DFT results

compound; space group; case; functional; volume [Å³/atom]; measured
sigma-phase Ta2Al; -; external pressure of 2.5 GPa; PBEsol; 16.4; -
Sb2Te2ClI; P3m1, trigonal; -; PET-OMAD-S+D3(BJ) (machine-learned potential); 30.6; -
ThCr2Si2-type LuIr2Si2; I4/mmm; -; PBEsol; 15.9; -
ordered HgS0.5Se0.5; P-4m2, tetragonal; uniaxial strain ε = +1% along [001]; PET-MAD-S 1.6 (machine-learned potential); 28.0; -
CsCl-type FeAl; -; biaxial ε_∥ = -1%, (001) plane; MEAM (force field); 12.4; unstrained FeAl (Pm-3m): volume 12.32 Å³/atom (diffraction)
GaAl3PSb3; Cm, monoclinic; -; LAK; 28.0; -
Sr2CuNi2O5; Cmmm, orthorhombic; -; PBE+U; 13.5; -
Na11Li3Mn2O9; P3; -; PBE+U; 13.9; -
Co2AsSb; Cm; -; PBEsol; 14.7; -
sphalerite ZnSe; -; -; PET-OMat-S+D3(BJ) (machine-learned potential); 22.7; volume 22.76 Å³/atom (diffraction)
PbGe; F-43m; +0.8% uniaxial strain along [111]; PBEsol; 31.5; -
CdSnSeTe; P3m1, trigonal; -; LDA; 31.6; -
Mo2S2SeTe; P3m1, trigonal; uniaxial strain ε = -2% along [11-20]; PET-MAD-S 1.6+D3(BJ) (machine-learned potential); 19.8; -
WCl6; Im-3m, cubic; biaxial ε_∥ = +0.5%, (001) plane; r²SCAN+rVV10; 34.3; unstrained WCl6 (R-3): volume 25.50 Å³/atom (diffraction)
LaYAl2O6; P4/mmm, tetragonal; external pressure of 1.5 GPa; r2SCAN; 10.3; -
Pb2HfTiO6; P4mm, tetragonal; -; PBE+U; 13.8; -
KScTi2O6; Amm2, orthorhombic; -; MACE-MPA-0 (machine-learned potential); 12.3; -
Bi2Sb2S3Se3; R3m, rhombohedral; uniaxial strain ε = +1% along [1-100]; PBE+D3(BJ); 26.0; -
ordered PdSe1.5S0.5; P21, monoclinic; biaxial ε_∥ = +2%, (001) plane; rev-vdW-DF2; 20.6; -
ordered W0.5Mo0.5O3; P21/m, monoclinic; external pressure of 12 GPa; PBE; 13.3; -
4H-SiC; -; biaxial ε_∥ = +0.5%, (0001) plane; non-SCC DFTB (tight binding); 10.6; unstrained SiC (R3m): volume 10.33 Å³/atom (diffraction)
Sr4MgTi3O10; I-4m2, tetragonal; -; CHGNet 0.3.0 (machine-learned potential); 13.6; -
Cd5HgS3Se3; Cm; +1% biaxial strain in the (001) plane; Stillinger-Weber (force field); 26.6; -
TiMnSn; P321, trigonal; -; PBE; 17.1; -
Pb3HgNbP4; P-43m, cubic; external pressure of 8 GPa; rev-vdW-DF2; 25.5; -
tetragonal ZrO2; -; -; LDA; 10.7; volume 11.13 Å³/atom (diffraction)
auricupride (AuCu3); -; biaxial ε_∥ = -0.8%, (001) plane; r2SCAN; 13.0; unstrained AuCu3 (Pm-3m): volume 13.08 Å³/atom (diffraction)
L12 Ag3Au; Pm-3m, cubic; -; PBEsol; 16.8; -
ScNbS4; I-4, tetragonal; -; r²SCAN+D3(BJ); 27.0; -
AgCuMn2As2; Pm, monoclinic; uniaxial strain ε = +0.75% along [100]; PBE; 16.1; -
In3GaN4; Pm; -; MACE-MPA-0 (machine-learned potential); 14.9; -
NbTi3Si4; Pm, monoclinic; -; PET-MAD-S 1.6 (machine-learned potential); 14.9; -